First-principles data

r2SCAN+U run on rhombohedral Cs₂LiCu₃F₁₂ (#166) finished: computed min. direct gap = 1.46 eV
r²SCAN run on SrY2ZnO5 (Pnma) finished: computed min. direct gap = 3.58 eV
HSE06 run on tetragonal Ba₂Sr₂Mn₂TaSbO₁₁F (#80) finished: computed min. direct gap = 1.60 eV
HSE06 run on Sr2N2S (P42/mmc) finished: computed min. direct gap = 2.09 eV
HSE06 run on Ca2SiO4 (Pbcm) finished: computed min. direct gap = 6.13 eV
r²SCAN run on BeAl2O4 (Pnma) finished: computed min. direct gap = 7.35 eV [measured: band gap 9.0 eV (chrysoberyl, single crystal)]
HSE06 run on Ba2OSe (P4/nmm) finished: computed min. direct gap = 3.03 eV
HSE06 run on orthorhombic CmOI (#59) finished: computed min. direct gap = 3.95 eV
HSE06 run on monoclinic P₂O₅ (phosphorus(V) oxide) (#12) finished: computed min. direct gap = 7.24 eV
r2SCAN+rVV10 run on triclinic LaTiSbS₆ (#2) finished: computed min. direct gap = 1.32 eV
HSE06+D3 run on CdTe (cadmium(II) telluride) finished: computed min. direct gap = 1.70 eV, computed Eg (with SOC) = 1.39 eV, crystal density = 5.96 g cm⁻³, energy relative to competing phases = -250 meV atom⁻¹ [measured: band gap 1.45 eV (298 K), band gap 1.49 eV (300 K), density 5.87 g/cm³ (zincblende)]
HSE06 run on Sb2O5 (C2/c) finished: computed min. direct gap = 2.36 eV
HSE06 run on CsBaSi2NH6F22 (P1) finished: computed min. direct gap = 6.92 eV
r2SCAN+U run on tetragonal LiFeSi₂O₆ (#122) finished: computed min. direct gap = 3.57 eV
HSE06 run on tetragonal Ba₂CuHgO₄ (Hg-1201) (#123) finished: computed min. direct gap = 2.47 eV
HSE06 run on monoclinic Ra₂BaIrO₆ (#12) finished: computed min. direct gap = 1.98 eV
r²SCAN run on triclinic Ca₃ZrO₅ (#2) finished: computed min. direct gap = 4.40 eV
HSE06 run on cubic Na₂BaSiO₄ (#198) finished: computed min. direct gap = 5.80 eV
r2SCAN+U run on monoclinic Mo₂TcO₈ (#12) finished: computed min. direct gap = 1.43 eV
HSE06 run on Ba4Sb2O9 (P21/c) finished: computed min. direct gap = 3.70 eV
r2SCANh run on cubic SrCaRuH₆ (#216) finished: computed min. direct gap = 3.54 eV, crystal density = 3.86 g cm⁻³, energy relative to competing phases = 12 meV atom⁻¹
r2SCAN+U run on Co2Mn3O8 (Pmn21) finished: computed min. direct gap = 1.57 eV
r2SCAN+U run on cubic CaMn₃Tc₄O₁₂ (#204) finished: computed min. direct gap = 0.90 eV
r²SCAN run on orthorhombic Sr₃P₂ (tristrontium diphosphide) (#62) finished: computed min. direct gap = 1.39 eV
r2SCANh run on rhombohedral ZnZrN₂ (#166) finished: computed min. direct gap = 3.42 eV, crystal density = 6.80 g cm⁻³, energy relative to competing phases = 102 meV atom⁻¹
r²SCAN run on orthorhombic Ag₃VO₄ (silver orthovanadate) (#31) finished: computed min. direct gap = 1.10 eV
HSE06 run on tetragonal hafnium dioxide finished: computed min. direct gap = 6.45 eV [measured: HfO2 (monoclinic, P21/c): smallest direct gap 5.61 eV (powder, 300 K, diffuse reflectance)]
HSE06 run on rhombohedral Ba₃Mn₂As₂Te₂ (#166) finished: computed min. direct gap = 1.85 eV, computed Eg (with SOC) = 1.27 eV, crystal density = 5.14 g cm⁻³, energy relative to competing phases = 77 meV atom⁻¹
r2SCAN+U run on tetragonal Li₂Mn₃Rh₂O₁₀ (#80) finished: computed min. direct gap = 0.99 eV
HSE06 run on hexagonal Fe₃AlIr₂O₉ (#193) finished: computed min. direct gap = 1.19 eV
HSE06 run on LiCd2InTe4 (I-4) finished: computed min. direct gap = 1.79 eV, crystal density = 5.22 g cm⁻³, energy relative to competing phases = 1 meV atom⁻¹
HSE06 run on orthorhombic BiOsO₄ (#63) finished: computed min. direct gap = 1.97 eV, crystal density = 9.78 g cm⁻³, energy relative to competing phases = 14 meV atom⁻¹